{"compound": "orthorhombic AgH2AlCO5", "space_group": "Imma", "method": "PBE+D3(BJ)", "volume [Å³/atom]": 10.2}
{"compound": "rhombohedral CdZnSeTe", "space_group": "R3m", "system": "+1.5% [1-100] uniaxial strain", "method": "r²SCAN", "volume [Å³/atom]": 28.7}
{"compound": "cotunnite-type barium fluoride", "method": "MACE-MPA-0 (machine-learned potential)", "volume [Å³/atom]": 18.8, "experimental value": "BaF2 (Fm-3m): volume 19.86 Å³/atom (diffraction)"}
{"compound": "FeCo2Pt", "space_group": "Pmm2", "system": "+0.8% uniaxial strain along [010]", "method": "EAM (force field)", "volume [Å³/atom]": 11.6}
{"compound": "monoclinic ordered Al0.5In1.5O3", "space_group": "Cm", "method": "MACE-MPA-0 (machine-learned potential)", "volume [Å³/atom]": 12.5}
{"compound": "B1 iron(II) oxide", "method": "CHGNet 0.3.0 (machine-learned potential)", "volume [Å³/atom]": 10.6, "experimental value": "volume 10.12 Å³/atom (298 K, diffraction)"}
{"compound": "Co2NiSi6", "space_group": "P-3m1", "system": "+2.4% biaxial strain in the (11-20) plane", "method": "GGA-PBE", "volume [Å³/atom]": 13.3}
{"compound": "rhombohedral ordered CdSe0.5Te0.5", "space_group": "R-3m", "method": "PET-OMAD-S (machine-learned potential)", "volume [Å³/atom]": 24.6}
{"compound": "orthorhombic W2In2PGe", "space_group": "Amm2", "method": "PBE+D3(BJ)", "volume [Å³/atom]": 19.0}
{"compound": "tetragonal ZnGaAlSe4", "space_group": "I-4", "method": "r²SCAN", "volume [Å³/atom]": 24.2}
{"compound": "cubic La3Pb", "space_group": "Pm-3m", "method": "GGA-PBEsol", "volume [Å³/atom]": 31.7}
{"compound": "orthorhombic NbW2MoSe8", "space_group": "Pmm2", "method": "GFN1-xTB (tight binding)", "volume [Å³/atom]": 18.7}